Computed values

When ordered Hg0.75Cd0.25S in P-43m is calculated with MS1, the volume is 26 Å³/atom.
When TaCr2 in Fd-3m ((111) plane strained biaxially by +0.75%) is calculated with PET-OMat-S (machine-learned potential), the volume is 14 Å³/atom. Measurements on unstrained TaCr2 (P63/mmc) find a volume of 14.11 Å³/atom (diffraction).
We ran DFT (LDA) on Li3Te2 in P-3m1 (remark: without LO-TO splitting) and found that its highest zone-center phonon frequency is 360 cm-1.
We ran DFT-HSE06 on ordered Rb0.8K0.2H in R-3m ((0001) plane strained biaxially by -2%) and found that its calculated band gap is 3.9 eV.
We ran DFT-r2SCAN on Sc5InN6 in P-3m1 and found that its volume is 12 Å³/atom.
We ran PET-OMAD-S (machine-learned potential) on MgYAu2Hg2 in P-3m1 and found that its lowest optical phonon at the zone centre (negative if imaginary) is 37.54 cm⁻¹.
We ran DFT-PBEsol on Ag2GaAl2 in P-3m1 (remark: without LO-TO splitting) and found that its highest zone-center phonon frequency is 286 cm-1.
When WPt3In2 in P4/mmm is calculated with DFT-HSE06, the volume is 17 Å³/atom.